First-principles data

AlF3 (space group C2/c, no. 15)
functional: HSE06 hybrid DFT
formation energy per atom: -3.7 eV per atom
experiment: AlF3 (R-3c): formation enthalpy = -1505 kJ/mol (298 K)

Zr3Mn2 (space group I4/mmm, no. 139), treated as non-magnetic
functional: r2SCAN meta-GGA
formation energy per atom: 0.1 eV per atom

Ta2Fe3Co (space group P63/mmc)
functional: DFT (PBE)
formation energy per atom: -0.2 eV per atom

MnCr2O6 (space group P4_2/mnm, no. 136)
functional: r2SCAN+rVV10
formation energy per atom: -2.2 eV per atom

Na2CdSbS4 (space group P2, no. 3)
functional: r2SCAN meta-GGA
formation energy per atom: -0.8 eV per atom

Eu2FeN2H2 (space group I4/mmm, no. 139)
functional: r2SCAN meta-GGA
formation energy per atom: -0.8 eV per atom

GdZrTl (space group P6_3/mmc, no. 194)
functional: DFT (PBE)
formation energy per atom: -0.1 eV per atom

CrTiF6 (space group Imma, no. 74)
functional: r2SCAN+U
formation energy per atom: -3.3 eV per atom

MgCd2TeS2 (space group I-4m2, no. 119)
functional: r2SCAN meta-GGA
formation energy per atom: -1.0 eV per atom

Zr2WNi9 (space group P-4m2, no. 115)
functional: r2SCAN meta-GGA
formation energy per atom: -0.2 eV per atom

CuSbCl (space group P-3m1, no. 164)
functional: r2SCAN+rVV10
formation energy per atom: -0.4 eV per atom

CsSbXeCl6 (space group F-43m, no. 216)
functional: r2SCAN meta-GGA
formation energy per atom: -1.1 eV per atom

NaMoOCl5 (space group P1, no. 1)
functional: r2SCAN+rVV10
formation energy per atom: -1.4 eV per atom

CdRhF7 (space group Cmcm, no. 63)
functional: r2SCAN meta-GGA
formation energy per atom: -1.8 eV per atom

Li2Fe3Ni9BP6 (space group P-6, no. 174)
functional: r2SCAN meta-GGA
formation energy per atom: -0.6 eV per atom

Ca2FeMoO6 (space group P2_1/c, no. 14)
functional: DFT (PBE)
formation energy per atom: -2.3 eV per atom

KFeO2 (space group I-4)
functional: r2SCAN+U
formation energy per atom: -1.7 eV per atom
experiment: KFeO2 (Pbca): formation enthalpy = -691 kJ/mol (298 K, thermochemical tables)

UOI (space group P4/nmm, no. 129)
functional: r2SCAN+D4
formation energy per atom: -2.5 eV per atom

Sm2SbN (space group P4/nmm, no. 129)
functional: r2SCAN meta-GGA
formation energy per atom: -1.5 eV per atom

YFe4Cu2 (space group P4_2/mnm, no. 136)
functional: r2SCAN meta-GGA
formation energy per atom: 0.1 eV per atom

Gd3GaN (space group Pm-3m)
functional: r2SCAN meta-GGA
formation energy per atom: -1.0 eV per atom

Sr2ScTaO6 (space group P21/c)
functional: HSE06 hybrid DFT
formation energy per atom: -3.3 eV per atom

CsLiZnO2 (space group I-4m2, no. 119)
functional: r2SCAN meta-GGA
formation energy per atom: -1.7 eV per atom

carobbiite (KF)
functional: r2SCAN+U+rVV10
formation energy per atom: -3.0 eV per atom
experiment: formation enthalpy = -567.3 kJ/mol (298 K)